Formula; Space group; System; Method; Remark; Result; experiment
Ni3PbTeO8; Fdd2; -; DFT (r2SCAN); -; largest local spin magnetic moment μ_spin 0.940 μ_B; -
MnBi2F12; I-42d; -; PBE+U; -; volume per atom 18.6 Å3/atom; -
rock-salt InP; Fm-3m; in the unit cell of InAs; DFT (PBEsol); -; "mean distance to the closest neighbouring atom 2.827 Å; average distance from the P site to its 6 nearest neighbors 2.827 Å"; -
La2NiAl8; P4/mmm; [001], [110] shear strain component = +1.12%; DFT (PBE); -; "DOS within ~0.4 eV of E_F 0.401 states/eV per atom; elastic strain energy 0.343 meV atom⁻¹; shear stress 0.486 GPa"; -
Mg2SnBr6; -; sheet, +0.8% biaxial strain in its plane; r2SCAN+rVV10; -; ionization potential 6.49 eV; -
Nb2CN; Pmm2; (100)-plane biaxial strain: -1%; DFT (PBE); -; "longest N–neighbour distance in the first coordination sphere 2.256 Å; strain perpendicular to the (100) plane 0.322 %"; -
ordered Ga0.5Al0.5Sb; P3m1; -; RPBE; -; volume per atom 30.9 Å3/atom; -
ordered Sn0.5Ge0.5; P6_3mc; +1.6% axial strain along [11-20] at fixed cross-section; hybrid DFT (HSE06); doubtful: the step to a band edge, which was taken from another method's bands, may not hold here; calculated bandgap energy 0.00 eV; -
CrMnTe2; R3m; -; DFT (PBEsol); doubtful: the average over energy may be far from the value at the Fermi level itself, and can even change the other way; spin polarization near the Fermi level 90.72 %; -
Pt2Mo-type VNi2; Immm; -1.5% biaxial strain in the (100) plane, other dimensions held; PET-OMAD-S (machine-learned potential); -; "elastic strain energy 8.463 meV atom⁻¹; avg. in-plane stress (+ = tension) -8.456 GPa"; -
CoAl3; P4/mmm; -; DFT (PBE); -; "unit-cell edge length a 2.751 Å; lattice constant c 7.508 Å; theoretical density 4.087 g cm⁻³; mean distance to the closest neighbouring atom 2.543 Å"; -
Pb2SnSe4; Ama2; -; DFT (PBE); -; electron band mass 0.48 m0; -
MnCo; P4/mmm; (110)-plane biaxial strain: -1%; WC; -; "electronic density of states at the Fermi level N(E_F) 1.057 states/eV per atom; mean carrier speed at the Fermi energy 3.656 10⁵ m/s; spin polarization near the Fermi level 33.88 %; largest local spin magnetic moment μ_spin 0.817 μ_B"; -
Pb2Cd2SnTe5; R3m; -; DFT (r2SCAN); -; volume per atom 31.5 Å3/atom; -
Sb2Te3; R-3m; +4.5% uniaxial strain along [11-20], other dimensions held; TASK; doubtful: the gap is so narrow that the bands may be crossed or inverted; calculated direct gap E_g,dir 0.025 eV; -
β-SbO2; C2/c; uniaxial strain ∥ [100]: -1.5%; HSE06@PBE; -; calculated bandgap energy 3.36 eV; unstrained SbO2 (phase not stated): optical gap = 2.95 eV (UV spectroscopy)
In4N3Cl3; Cm; (001)-plane biaxial strain: -1%; DFT (PBE); -; "elastic strain energy 0.926 meV atom⁻¹; avg. in-plane stress (+ = tension) -0.671 GPa"; -
ordered Hg0.5Zn0.5S; Cm; uniaxial strain ∥ [010]: -1.5%; DFT-LDA; -; electron band mass 0.08 m0; -
HfZrO4; R-3m; at 4.5 GPa; MACE-MPA-0 (machine-learned potential); without LO-TO splitting; highest phonon wavenumber at q = 0 (without LO–TO splitting) 588 cm-1; -
In2AlSb3; P3m1; -; hybrid DFT (HSE06); -; calculated bandgap energy 0.76 eV; -
WO3; Cmcm; uniaxial strain ∥ [001]: +1.2%; DFT (r2SCAN); -; volume per atom 14.1 Å3/atom; unstrained WO3 (P21/c): volume = 13.24 Å³/atom (diffraction)
ZrGeSiO6; P2; -; DFT (PBEsol); -; calculated bandgap energy 4.38 eV; -
FeIr3; Pm-3m; -; DFT (PBE); not the ground state; "spin polarization near the Fermi level 32.00 %; arithmetic mean of the Voigt and Reuss shear moduli 160.4 GPa; aggregate Young's modulus Y (VRH) 404.8 GPa; elastic stiffness coefficient c11 441.0 GPa; elastic stiffness coefficient c12 203.6 GPa; elastic stiffness coefficient c44 196.3 GPa"; -
GeS; -; sheet, -3% biaxial strain in its plane; MACE-MPA-0 (machine-learned potential); -; lowest optical phonon frequency at Γ (imaginary shown as negative) 82.48 cm-1; -
TiVO4; Cmmm; -; DFT (PBE); -; volume per atom 10.4 Å3/atom; -
ScSbSeTe2; Imm2; in the unit cell of AsSbSeTe2; DFT (PBEsol); -; "mean distance to the closest neighbouring atom 2.837 Å; average distance from the Sc site to its 6 nearest neighbors 2.873 Å"; -
ordered Mg0.25Hg0.25Zn0.5; Fm-3m; -; PET-OMat-S (machine-learned potential); -; formation enthalpy 0.06 eV atom⁻¹; -
Cr3WSb4; P2/m; -; MACE-MPA-0 (machine-learned potential); doubtful: it relaxed to a cell whose proportions differ from the given one's by over 8%; "arithmetic mean of the Voigt and Reuss shear moduli 37.04 GPa; aggregate Young's modulus Y (VRH) 95.52 GPa"; -
InSbSe2Te; R3m; -; PBE+D3(BJ); -; volume per atom 27.4 Å3/atom; -
In5AlP2Sb4; P3m1; -; DFT (PBEsol); -; volume per atom 31.0 Å3/atom; -
ordered Hf0.5Ti0.5S2; P-3m1; (0001)-plane biaxial strain: +2%; hybrid DFT (HSE06); -; calculated direct gap E_g,dir 1.144 eV; -
Ca2FeI6; Fm-3m; -; DFT-LDA; doubtful: the gap is so narrow that the bands may be crossed or inverted; calculated direct gap E_g,dir 0.405 eV; -